[HSE06@PBE] rhombohedral HfSiC2 (space group R3m): calculated smallest direct gap = 2.114 eV
[MACE-MPA-0 (machine-learned potential)] K2NiF4-type dicalcium silicate, +2% biaxial strain in the (110) plane: volume = 11 Å³ per atom [experiment: unstrained Ca2SiO4 (P21/c): volume = 14.02 Å³/atom (298 K, diffraction)]
[DFT (PBEsol)] MgNiCr4O8 (space group F-43m) (remark: doubtful): density of states within about 0.4 eV of the Fermi level = 0.599 states/eV per atom, spin polarisation near the Fermi level = 16.45 %
[DFT-LDA] Ti2ZrCN2 (space group I4/mmm): calculated band gap = 0.0 eV
[MACE-MPA-0 (machine-learned potential)] tetragonal lithium scandate (space group P4_12_12): shear modulus (Hill average) = 17.58 GPa, Young's modulus (Hill average) = 47.53 GPa, elastic constant C11 = 64.74 GPa, elastic constant C12 = 54.55 GPa, elastic constant C13 = 37.57 GPa, elastic constant C33 = 92.65 GPa
[SCAN] orthorhombic Ti2CN (space group Pmmn), +1.6% uniaxial strain along [010]: density of states within about 0.2 eV of the Fermi level = 0.283 states/eV per atom
[DFT (PBEsol)] delta-tungsten carbide, -4.5% biaxial strain in the (0001) plane: strain normal to the (0001) plane = 1.926 %
[HSE06 hybrid DFT] CdZnSeTe (space group P3m1), +1.5% biaxial strain in the (11-20) plane: calculated band gap = 1.4 eV
[DFT (PBE)] hexagonal chromium monotelluride (remark: not the ground state): density = 6.731 g/cm³, mean distance to the nearest neighbour = 2.816 Å, lattice constant a = 4.121 Å, lattice constant c = 6.027 Å, mean distance from the Cr site to its 8 nearest neighbours = 2.865 Å [experiment: a = 4.005, c = 6.242 Å (B8_1)]
[r2SCAN meta-GGA] monoclinic Sn3GeSi2N8 (space group Pm): volume = 13 Å³ per atom
[MACE-MPA-0 (machine-learned potential)] orthorhombic Mn2FeCo3Ni6 (space group Pmm2), +0.8% biaxial strain in the (001) plane: volume = 11 Å³ per atom
[EAM (force field)] rhombohedral Ta2WCo9 (space group R3m), -0.75% uniaxial strain along [11-20]: energy relative to the unstrained cell = 0.259 meV/atom, uniaxial stress, positive in tension = -1.032 GPa
[DFT (PBE)] cubic cobalt monosilicide (space group Fm-3m): density of states within about 0.2 eV of the Fermi level = 0.767 states/eV per atom, mean Fermi velocity = 4.235 10⁵ m/s, energy relative to the P213 structure = 703.1 meV/atom
[DFT (PBEsol)] Cu5Cl3Br2 (space group Immm): energy of formation = -0.2 eV per atom
[rSCAN] trigonal Ga2AsP (space group P3m1): hole mass (harmonic mean over directions) = 0.202 m_e
[WC] tetragonal Pd2GeSi (space group P4/mmm): calculated band gap = 0.0 eV
[DFT-LDA] tetragonal W2GeSi3 (space group I4_1md), +2% uniaxial strain along [001]: density of states within about 0.4 eV of the Fermi level = 0.183 states/eV per atom, energy relative to the unstrained cell = 7.688 meV/atom, uniaxial stress, positive in tension = 8.800 GPa
[r2SCAN meta-GGA] cubic HfTiW4 (space group F-43m) (remark: doubtful: it includes the strain energy of another functional's geometry): energy of formation = -0.1 eV per atom
[DFT (PBEsol)] tetragonal MnRu2Al (space group I4/mmm): density of states within about 0.4 eV of the Fermi level = 0.459 states/eV per atom, largest spin moment on one atom = 2.415 μB
[SevenNet-l3i5 (machine-learned potential)] tetragonal ReMn5Pt2 (space group P4/mmm), -3% biaxial strain in the (001) plane (remark: doubtful: it relaxed to a cell whose proportions differ from the given one's by over 8%): volume = 13 Å³ per atom
[PBE+U] beta-silver metavanadate (space group Cm): calculated gap between filled and empty bands at the mesh's k-points, which can be wider than the band gap (0 if under 0.1 eV) = 1.55 eV
[DFT-LDA] rhombohedral GeSnC2 (space group R3m): density of states within about 0.2 eV of the Fermi level = 0.064 states/eV per atom
[MACE-MPA-0 (machine-learned potential)] orthorhombic Mo2Ru3Ag3 (space group Amm2): energy of formation = 0.4 eV per atom
[DFT-LDA] fluorite cerium dioxide: hole mass (harmonic mean over directions) = 1.339 m_e
[DFT (PBEsol)] tetragonal Ba2CaWS6 (space group I4/m), +3% biaxial strain in the (100) plane, other dimensions held (remark: doubtful): energy relative to the unstrained cell = 17.16 meV/atom
[HSE06@PBE] GeSiO4 (space group Cmmm), +2% uniaxial strain along [100]: calculated smallest direct gap = 4.531 eV
[rigid-ion Morse (force field)] ScAl3O6 (space group R3), +1.2% uniaxial strain along [0001]: lowest optical phonon at the zone centre (negative if imaginary) = 230.7 cm⁻¹
[r2SCAN meta-GGA] full-Heusler CrCo2Ge, at 8 GPa: density of states within about 0.2 eV of the Fermi level = 0.456 states/eV per atom, mean Fermi velocity = 2.747 10⁵ m/s, spin polarisation near the Fermi level = 98.16 %, largest spin moment on one atom = 2.246 μB
[HSE06@PBE] HfSi5N8 (space group I-4): calculated smallest direct gap = 4.840 eV
[DFT (PBE)] 2H delafossite copper indium oxide: volume = 14 Å³ per atom [experiment: CuInO2 (R-3m): volume = 13.60 Å³/atom (diffraction)]
[DFT (PBE)] hexagonal Ti6AlSiC4 (space group P-6m2), +3% biaxial strain in the (0001) plane: energy relative to the unstrained cell = 25.59 meV/atom, mean in-plane stress, positive in tension = 10.66 GPa
[DFT (PBEsol)] SrAl2TiO6 (space group R32), on the lattice of SrAl2ZrO6: mean distance to the nearest neighbour = 1.919 Å, mean distance from the Ti site to its 3 nearest neighbours = 1.919 Å